First-principles data

## Cd3MgS2Se2 in Cm, -1% (001) biaxial strain
GGA-PBEsol results
volume: 26 Å3/atom

## sodium lithium oxide (NaLiO) in F-43m
SevenNet-0 (machine-learned potential) results
volume: 12 Å3/atom

## PdAu intermetallic in R-3m, +0.75% (0001) biaxial strain
SevenNet-l3i5 (machine-learned potential) results
volume: 17 Å3/atom

## β-Si3N4 in P63/m, at 7.5 GPa
GGA-PBE results
calculated direct gap Eg,dir: 4.618 eV
lab value: Si3N4 (Fd-3m) at ambient pressure: band gap 4.85 eV (powder, soft X-ray emission and absorption)

## barium tantalum titanium oxide (Ba3TaTi2O9) in P4/mmm
r²SCAN results
remark: doubtful
DOS near EF (about ±0.4 eV): 0.193 states/eV per atom

## Ba3SnS5 in I4/mcm
revPBE results
me*: 0.71 m0

## AuHfTeSe in R3m, under 8 GPa pressure
GGA-PBEsol results
volume: 20 Å3/atom

## tin molybdenum oxide (SnMoO5) in Pmn21
SCAN results
remark: doubtful: it includes the strain energy of another functional's geometry
formation enthalpy: -1.9 eV/atom